DFT results

Al5AsSb4 [R3m] by PBEsol -> calculated smallest direct gap 0.392 eV
Ga2TeSe [P63mc], sheet, 1 layer by PBE+D3(BJ) -> calculated smallest direct gap 1.251 eV; vs measured: GaTe0.5Se0.5 (alloy, monoclinic, C2/m): band gap = 1.8 eV (nanostructure, photoluminescence)
ordered Sc0.8In0.2N [No. 12], (100) surface, 18.4 Å film by r2SCAN (remark: doubtful: the gap is so narrow that the bands may be crossed or inverted) -> calculated smallest direct gap 0.528 eV
GeSi2N4 [P21/m] by HSE06 -> calculated smallest direct gap 5.067 eV
BN [No. 187], ultrathin sheet, 1 layer by LDA -> calculated smallest direct gap 4.542 eV; vs measured: BN (hexagonal layered, P63/mmc): smallest direct gap = 6.36 eV (film, 300 K, photocurrent excitation spectroscopy)
Ga6TeSe5 [No. 8] by r2SCAN+D3(BJ) -> calculated smallest direct gap 1.272 eV
LiAlO2 [No. 92], (001) surface, 4.7 Å film by HSE06 -> calculated smallest direct gap 5.025 eV
ordered WS1.75Te0.25 [No. 8], ultrathin sheet, 1 layer by HSE06@PBE -> calculated smallest direct gap 2.342 eV
SnS2 [No. 227], (001) surface, 5.3 Å film by HSE06@PBE -> calculated smallest direct gap 2.232 eV; vs measured: bulk SnS2 (CdI2 type (C6), P-3m1): smallest direct gap = 2.88 eV (direct transition, optical absorption)
ordered SnS0.5Se0.5 [No. 26], ultrathin sheet, 4 layers by LDA -> calculated smallest direct gap 0.805 eV
InGaAsBi [R3m], (11-20) surface, 11.0 Å film by HSE06+D4 -> calculated smallest direct gap 0.851 eV
ScAuGe [No. 216] by PBE+rVV10L -> calculated smallest direct gap 0.561 eV
CuPt-ordered In0.5Ga0.5Sb [No. 160], (11-20) surface, 4.5 Å film by PBE -> calculated smallest direct gap 1.296 eV; vs measured: bulk In0.5Ga0.5Sb (alloy, F-43m): band gap = 0.43 eV
ordered MoS0.5Se1.5 [No. 31], ultrathin sheet, 1 layer by rev-vdW-DF2 -> calculated smallest direct gap 1.543 eV
chalcopyrite ZnGeP2 [I-42d], (110) surface, 7.8 Å film by HSE06 -> calculated smallest direct gap 1.797 eV; vs measured: bulk ZnGeP2 (I-42d): smallest direct gap = 2.39 eV (300 K, reflectance spectra)
Sc2TaNbO8 [No. 71], (001) surface, 10.3 Å film by revPBE -> calculated smallest direct gap 2.004 eV
Zr2SnPtS8 [No. 12], ultrathin sheet, 2 layers by GLLB-SC -> calculated smallest direct gap 2.038 eV
ordered Cd0.5Zn0.5Te [No. 8], (010) surface, 8.8 Å film by PBE -> calculated smallest direct gap 1.618 eV
Ta2O5 [No. 59], (100) surface, 3.8 Å film by PBE -> calculated smallest direct gap 2.880 eV; vs measured: bulk Ta2O5 (Amm2): band gap = 4.0 eV (powder, diffuse reflectance)
cubic GaAs, (110) surface, 10.1 Å film by HSE06 -> calculated smallest direct gap 1.856 eV; vs measured: bulk GaAs (sphalerite, F-43m): band gap = 1.42 eV (298 K)
HfO2 [Pca21] by HSE06 -> calculated smallest direct gap 6.164 eV; vs measured: HfO2 (phase not stated): smallest direct gap = 5.9 eV
MgZn2O3 [No. 44], (010) surface, 19.4 Å film by PBEsol -> calculated smallest direct gap 1.522 eV; vs measured: MgZn2O3 (alloy, P63mc): band gap = 3.99 eV (film, optical transmission)
KYF4 [R-3m], (11-20) surface, 4.0 Å film by PBE0 -> calculated smallest direct gap 9.121 eV
orthorhombic perovskite NaZnF3, (001) surface, 8.1 Å film by GLLB-SC -> calculated smallest direct gap 7.378 eV